First-principles data

| formula | symmetry | case | theory | remark | result | measured |
|---|---|---|---|---|---|---|
| CdNi2TeO6 | R3 | - | r²SCAN+U | - | ΔE_f -1.30 eV per atom | - |
| alpha-cesium molybdate | Pnma | H interstitial | derived from the study of a defect (r²SCAN, against HSE06's band edges), and from the study of self-trapping (r²SCAN, with the carrier's self-interaction removed) | - | hole-to-proton replacement energy -1.57 eV | - |
| SrCaMgWO6 | Pc | - | a hybrid's calculation of manganese's light (HSE06 ΔSCF on r²SCAN+U's structure, scaled to measurement) | relaxed in a mixed state, so perhaps too high | Mn²⁺ emission energy 1.466 eV | - |
| CeNi2Al3 | P6/mmm | - | r²SCAN | - | ΔE_f -0.61 eV per atom | - |
| NdGaSb2 | I-42d | (110) surface | r²SCAN | - | surface formation energy 0.71 J m⁻² | - |
| Ca5Ge2Bi | I4/mcm | - | r²SCAN+rVV10 | - | incompressibility 42 GPa | - |
| Cs2AgBiBr6 | Fm-3m | - | HSE06 | - | calculated electronic band gap 2.07 eV | band gap 1.95 eV (double perovskite, single crystal, indirect) |
| LiNiVO4 (lithium nickel vanadate) | P4322 | - | r²SCAN+U | the magnetic order is undecided | magnetic moment per atom 0.29 Bohr magnetons per atom | - |
| LiMnI4 | P21/c | - | HSE06 | - | calculated direct band gap 0.85 eV | - |
| CdBeS2 | Pna21 | neutral Cd vacancy defect | r²SCAN | - | change in net spin moment caused by a single vacancy 0.00 μB | - |
| SrMgO2 | Pnma | - | r²SCAN | - | ΔE_f -2.87 eV per atom | - |
| Ti4GeSi3 | P21/m | - | PBEsol | - | mean atomic volume 14.8 Å³/atom | - |